Compound	Symmetry	Case	observed	Theory	Remark	Result
ilmenite-type CaO3Sn	-	uniaxial strain ∥ [0001]: +1%, transverse dimensions constant	-	DFT-PBEsol	-	lowest optical phonon at the zone centre (negative if imaginary) 150.1 cm⁻¹; mean electronic relative permittivity 3.882; long-wavelength refractive index (mean over directions) 1.970; birefringence (extraordinary less ordinary index) -0.090
epsilon-MoO3	-	-	-	DFT (LDA)	-	lowest optical phonon at the zone centre (negative if imaginary) 100.4 cm⁻¹
NaLa2FeO6	R-3	-	-	DFT-r2SCAN	-	net magnetic moment 0.30 μB per atom
C15 Al2Sc	Fd-3m	-	-	CHGNet 0.3.0 (machine-learned potential)	-	volume 18.1 Å³ per atom
fcc Ni	-	-	plasma energy = 4.9 eV	DFT-PBEsol	doubtful	Drude plasma energy (mean over directions) 7.203 eV
AsBrCd2	R3m	-	-	r2SCAN+D3(BJ)	-	volume 30.5 Å³ per atom
CNbSiV	R3m	-	-	MACE-MPA-0 (machine-learned potential)	-	formation energy -0.47 eV per atom
zinc-blende Si0.5Ge0.5	-	+2.4% isotropic strain within the (110) plane	-	PET-OMAD-S (machine-learned potential)	-	lowest optical phonon at the zone centre (negative if imaginary) 383.7 cm⁻¹
LaMgO4Y	I4mm	pressurized to 2 GPa	-	MS2	-	volume 12.5 Å³ per atom
Li2S4SnZn	I-42m	-	-	SCAN	doubtful	hole mass (harmonic mean over directions) 0.652 m_e
GaInO3	R-3	+0.8% strain applied along the [0001] axis	unstrained GaInO3 (β-Ga2O3 type, C2/m): band gap = 3.3 eV (approximate)	HSE06+D3(BJ)	-	theoretical band gap 3.43 eV
InTe	-	nanosheet	-	DFT-PBEsol	-	ionization potential 5.49 eV
LiBiO3	R-3	-	-	MACE-MPA-0 (machine-learned potential)	-	volume 13.0 Å³ per atom
wurtzite GaN	P63mc	-1% uniaxial strain along [1-100]	-	GFN1-xTB (tight binding)	-	energy relative to the unstrained cell 0.588 meV/atom; uniaxial stress, positive in tension -1.465 GPa
FeSi2Tb2	C2/m	-	volume = 19.24 Å³/atom (diffraction)	DFT-PBE	-	volume 19.1 Å³ per atom
Ge2TiW	Pmm2	-	-	DFT-PBEsol	without LO-TO splitting	highest zone-center phonon frequency 334 cm⁻¹